Computed values

Q: What does r²SCAN give for Pt₃Ta in Pmmn (-2% (001) biaxial strain)?
A: The volume is 15 Å³/atom.
In the lab, unstrained Pt3Ta (Pmmn) shows a volume of 15.39 Å³/atom (diffraction).

Task: estimate the r²SCAN result for β-GaSe in P63/mmc (remark: doubtful).
Answer: mean electron effective mass 0.13 m_e
Experiment gives GaSe (P63/mmc) an electron mass of 0.5 m_e (hexagonal, in the basal plane).

Task: estimate the PBE result for caesium bismuthide in P6₃/mmc (remark: doubtful).
Answer: density of states within about 0.2 eV of the Fermi level 0.320 states/eV per atom

Task: estimate the PBEsol result for ZnHgSSe in R3m (-0.5% biaxial strain in the (0001) plane).
Answer: strain normal to the (0001) plane 0.404 %